At the DFT-r2SCAN level, orthorhombic FeCaN<sub>3</sub> [Cmcm, orthorhombic] shows a length of lattice vector a of 3.906 angstrom, a cell length b of 11.43 angstrom, a length of lattice vector c of 5.506 angstrom, a ρ of 3.727 g cm⁻³ and a mean nearest-neighbor separation of 1.677 angstrom.

According to DFT-HSE06, orthorhombic ordered Mg<sub>0.5</sub>Zn<sub>0.5</sub>Te [Pmn2<sub>1</sub>, orthorhombic] (uniaxial [100] strain of +3%) has a length of lattice vector a of 4.573 angstrom, a cell length b of 8.935 angstrom, a length of lattice vector c of 6.192 angstrom, a ρ of 4.527 g cm⁻³, a mean nearest-neighbor separation of 2.696 angstrom and a minimum first-shell coordination distance d<sub>min</sub> of Zn of 2.662 angstrom.

In the lab, InTaO4 (P2/c) shows a = 4.832 Å (powder XRD, on the paper's own axes). According to DFT-PBEsol, monoclinic indium tantalate (uniaxial [100] strain of -3%) has a length of lattice vector a of 4.695 angstrom, a cell length b of 5.889 angstrom, a length of lattice vector c of 5.220 angstrom, a ρ of 8.279 g cm⁻³, a mean nearest-neighbor separation of 1.966 angstrom and a minimum first-shell coordination distance d<sub>min</sub> of In of 2.127 angstrom.

At the DFT-r2SCAN level, MgZnO2 [C2/m] (at 8 GPa) shows a length of lattice vector a of 19.39 angstrom, a cell length b of 2.957 angstrom, a length of lattice vector c of 5.118 angstrom, a ρ of 5.530 g cm⁻³, a mean nearest-neighbor separation of 2.077 angstrom and a minimum first-shell coordination distance d<sub>min</sub> of Zn of 2.095 angstrom.

At the DFT-r2SCAN level, CaSiP2O8 [C2/c] shows a length of lattice vector a of 15.52 angstrom, a cell length b of 4.962 angstrom, a length of lattice vector c of 7.695 angstrom, a ρ of 3.241 g cm⁻³, a mean nearest-neighbor separation of 1.618 angstrom and an angle β between the conventional lattice vectors a and c of 116.8 degrees.

At the DFT-r2SCAN level, rhombohedral ScCaS<sub>2</sub> [R-3m, rhombohedral] shows a length of lattice vector a of 3.806 angstrom, a length of lattice vector c of 19.08 angstrom, a ρ of 3.104 g cm⁻³ and a mean nearest-neighbor separation of 2.679 angstrom.

Experimentally, ZrO2 (Pbca) has a = 10.086, b = 5.261, c = 5.091 Å (powder, time-of-flight neutron diffraction, on the paper's own axes). Experimentally, unstrained ZrO2 (baddeleyite, P21/c) has a density of 5.7 g/cm³ (specific gravity). According to DFT-r2SCAN, orthorhombic-I ZrO2 [Pbca] (+1.6% biaxial strain in the (001) plane) has a length of lattice vector a of 5.183 angstrom, a cell length b of 10.26 angstrom, a length of lattice vector c of 5.215 angstrom, a ρ of 5.902 g cm⁻³, a mean nearest-neighbor separation of 2.105 angstrom and a minimum first-shell coordination distance d<sub>min</sub> of O of 2.072 angstrom.

At the DFT-PBEsol level, monoclinic Al<sub>3</sub>Ga<sub>4</sub>As<sub>7</sub> [C2, monoclinic] (C2-ordered, unlike-pair fraction 62%) shows a length of lattice vector a of 12.72 angstrom, a cell length b of 5.687 angstrom, a length of lattice vector c of 8.993 angstrom, a ρ of 4.560 g cm⁻³, a mean nearest-neighbor separation of 2.461 angstrom and an angle β between the conventional lattice vectors a and c of 98.12 degrees.

According to PBE+U, tetragonal Ni<sub>2</sub>LuNaF<sub>8</sub> [I422, tetragonal] has a length of lattice vector a of 5.331 angstrom and a length of lattice vector c of 10.33 angstrom.

According to DFT-r2SCAN, tetragonal CuRuW [I4mm, tetragonal] has a length of lattice vector a of 3.136 angstrom, a length of lattice vector c of 8.399 angstrom, a ρ of 14.01 g cm⁻³ and a mean nearest-neighbor separation of 2.617 angstrom.

According to DFT-r2SCAN, rhombohedral Cr<sub>8</sub>TaZr<sub>3</sub> [R3m, rhombohedral] has a length of lattice vector a of 4.985 angstrom, a length of lattice vector c of 24.45 angstrom, a ρ of 8.242 g cm⁻³ and a mean nearest-neighbor separation of 2.620 angstrom.

At the DFT-r2SCAN level, rhombohedral TaLaBa<sub>2</sub>O<sub>6</sub> [R-3, rhombohedral] (under 6 GPa) shows a length of lattice vector a of 6.086 angstrom, a length of lattice vector c of 14.53 angstrom, a ρ of 7.383 g cm⁻³, a mean nearest-neighbor separation of 2.159 angstrom and an average La-site bond length (6 nearest neighbors) of 2.350 angstrom.

According to DFT-r2SCAN, monoclinic ordered KTa<sub>0.5</sub>Nb<sub>0.5</sub>O<sub>3</sub> [Cm, monoclinic] (uniaxial [001] strain of +1%) has a length of lattice vector a of 5.651 angstrom, a cell length b of 5.646 angstrom, a length of lattice vector c of 8.077 angstrom, a ρ of 5.774 g cm⁻³, a mean nearest-neighbor separation of 2.089 angstrom and a minimum first-shell coordination distance d<sub>min</sub> of O of 1.895 angstrom.

As measured, V3Au (Pm-3n) has a = 4.876 Å (A15). According to DFT-r2SCAN, A15 V3Au [Pm-3n] has a length of lattice vector a of 4.840 angstrom, a ρ of 10.25 g cm⁻³ and a mean nearest-neighbor separation of 2.491 angstrom.

At the DFT-r2SCAN level, monoclinic HfAg<sub>2</sub>Se<sub>3</sub> [C2/m, monoclinic] shows a length of lattice vector a of 19.98 angstrom, a cell length b of 3.931 angstrom, a length of lattice vector c of 7.286 angstrom, a ρ of 7.324 g cm⁻³, a mean nearest-neighbor separation of 2.587 angstrom and an angle β between the conventional lattice vectors a and c of 90.67 degrees.

At the DFT-PBEsol level, tetragonal ordered MgS<sub>0.5</sub>Se<sub>0.5</sub> [I-42d, tetragonal] shows a length of lattice vector a of 5.796 angstrom, a length of lattice vector c of 11.56 angstrom, a ρ of 2.731 g cm⁻³ and a mean nearest-neighbor separation of 2.481 angstrom.

According to DFT-HSE06, IrN2 [P21/c] (-0.75% biaxial strain in the (100) plane) has a length of lattice vector a of 4.825 angstrom, a cell length b of 4.849 angstrom, a length of lattice vector c of 4.821 angstrom, a ρ of 13.61 g cm⁻³, a mean nearest-neighbor separation of 1.613 angstrom and a minimum first-shell coordination distance d<sub>min</sub> of Ir of 2.021 angstrom.

At the rVV10 level, CH3Cl [P21/c] (at 2 GPa) shows a length of lattice vector a of 3.693 angstrom, a cell length b of 8.470 angstrom, a length of lattice vector c of 6.736 angstrom, a ρ of 1.633 g cm⁻³, a mean nearest-neighbor separation of 1.234 angstrom and a minimum first-shell coordination distance d<sub>min</sub> of Cl of 1.806 angstrom.

According to DFT-r2SCAN, Hf6Ga2C [P4/mmm] has a length of lattice vector a of 4.414 angstrom, a length of lattice vector c of 8.545 angstrom, a ρ of 12.19 g cm⁻³ and a mean nearest-neighbor separation of 2.581 angstrom.

According to r2SCAN+rVV10, rhombohedral Ge<sub>2</sub>SiC [R-3m, rhombohedral] has a length of lattice vector a of 3.730 angstrom, a length of lattice vector c of 35.53 angstrom, a ρ of 4.315 g cm⁻³, a mean nearest-neighbor separation of 2.138 angstrom, a minimum first-shell coordination distance d<sub>min</sub> of Ge of 1.939 angstrom and a largest Ge–ligand distance in the first coordination shell of 2.374 angstrom.

According to DFT-r2SCAN, MgTi2C [R-3m] has a length of lattice vector a of 3.090 angstrom, a length of lattice vector c of 22.28 angstrom, a ρ of 3.569 g cm⁻³, a mean nearest-neighbor separation of 2.355 angstrom, a minimum first-shell coordination distance d<sub>min</sub> of Mg of 3.090 angstrom and a largest Mg–ligand distance in the first coordination shell of 3.142 angstrom.

According to DFT-r2SCAN, Zr4CoNi3Ge4 [I-42m] has a length of lattice vector a of 5.408 angstrom, a length of lattice vector c of 12.89 angstrom, a ρ of 7.846 g cm⁻³ and a mean nearest-neighbor separation of 2.545 angstrom.

According to DFT-r2SCAN, La5PSb4 [I4/mmm] (+3.6% biaxial strain in the (001) plane) has a length of lattice vector a of 4.745 angstrom, a length of lattice vector c of 31.96 angstrom, a ρ of 5.596 g cm⁻³, a mean nearest-neighbor separation of 3.146 angstrom, a minimum first-shell coordination distance d<sub>min</sub> of P of 3.001 angstrom and a largest P–ligand distance in the first coordination shell of 3.356 angstrom.

At the DFT-HSE06 level, CsBe4As3 [P4/mmm] (-1.5% uniaxial strain along [001]) shows a length of lattice vector a of 3.803 angstrom, a length of lattice vector c of 10.24 angstrom, a ρ of 4.412 g cm⁻³, a mean nearest-neighbor separation of 2.444 angstrom, a minimum first-shell coordination distance d<sub>min</sub> of Be of 2.252 angstrom and a largest Be–ligand distance in the first coordination shell of 2.894 angstrom.

According to DFT-r2SCAN, trigonal MoW<sub>5</sub>N<sub>6</sub> [P3m1, trigonal] has a length of lattice vector a of 2.906 angstrom, a length of lattice vector c of 19.17 angstrom, a ρ of 13.02 g cm⁻³, a mean nearest-neighbor separation of 1.989 angstrom, a minimum first-shell coordination distance d<sub>min</sub> of N of 1.972 angstrom and a largest N–ligand distance in the first coordination shell of 2.074 angstrom.

At the rev-vdW-DF2 level, trigonal ordered SnW<sub>0.5</sub>Mo<sub>0.5</sub>Se<sub>4</sub> [P3m1, trigonal] shows a length of lattice vector a of 3.526 angstrom, a length of lattice vector c of 25.41 angstrom, a ρ of 6.977 g cm⁻³, a mean nearest-neighbor separation of 2.660 angstrom, a minimum first-shell coordination distance d<sub>min</sub> of Se of 2.592 angstrom and a largest Se–ligand distance in the first coordination shell of 2.747 angstrom.

Experimentally, AlP (zincblende, F-43m) has a density of 2.42 g/cm³ (298 K). According to DFT-PBEsol, wurtzite AlP [P63mc] has a length of lattice vector a of 3.859 angstrom, a length of lattice vector c of 6.337 angstrom, a ρ of 2.355 g cm⁻³, a mean nearest-neighbor separation of 2.365 angstrom, a minimum first-shell coordination distance d<sub>min</sub> of P of 2.365 angstrom and a largest P–ligand distance in the first coordination shell of 2.375 angstrom.

In the lab, unstrained AlNaSi (anti-PbFCl type, tetragonal, P4/nmm) shows a = 4.122, c = 7.363 Å (XRD). At the DFT-PBEsol level, tetragonal AlNaSi [P4/nmm, tetragonal] (+1% (001) biaxial strain) shows a length of lattice vector a of 4.145 angstrom, a length of lattice vector c of 7.252 angstrom, a ρ of 2.081 g cm⁻³, a mean nearest-neighbor separation of 2.746 angstrom, a minimum first-shell coordination distance d<sub>min</sub> of Na of 3.102 angstrom and a largest Na–ligand distance in the first coordination shell of 3.541 angstrom.

According to DFT-r2SCAN, tetragonal CuPt<sub>5</sub>P [P4/mmm, tetragonal] has a length of lattice vector a of 3.872 angstrom, a length of lattice vector c of 6.939 angstrom, a ρ of 17.08 g cm⁻³ and a mean nearest-neighbor separation of 2.515 angstrom.

At the DFT-r2SCAN level, Ti8Ir [I4/mmm] (at 12 GPa) shows a length of lattice vector a of 9.596 angstrom, a length of lattice vector c of 2.978 angstrom, a ρ of 6.965 g cm⁻³, a mean nearest-neighbor separation of 2.669 angstrom, a minimum first-shell coordination distance d<sub>min</sub> of Ti of 2.651 angstrom and a largest Ti–ligand distance in the first coordination shell of 3.247 angstrom.

At the DFT-HSE06 level, BaReF6 [R-3m] shows a length of lattice vector a of 7.537 angstrom, a length of lattice vector c of 7.437 angstrom, a ρ of 5.956 g cm⁻³ and a mean nearest-neighbor separation of 2.063 angstrom.

According to DFT-HSE06, tetragonal TlCs<sub>2</sub>Cl<sub>5</sub> [I4mm, tetragonal] (uniaxial [110] strain of +0.75%) has a length of lattice vector a of 7.927 angstrom, a length of lattice vector c of 9.845 angstrom, a ρ of 3.476 g cm⁻³, a mean nearest-neighbor separation of 2.801 angstrom, a minimum first-shell coordination distance d<sub>min</sub> of Cl of 2.455 angstrom and a largest Cl–ligand distance in the first coordination shell of 2.555 angstrom.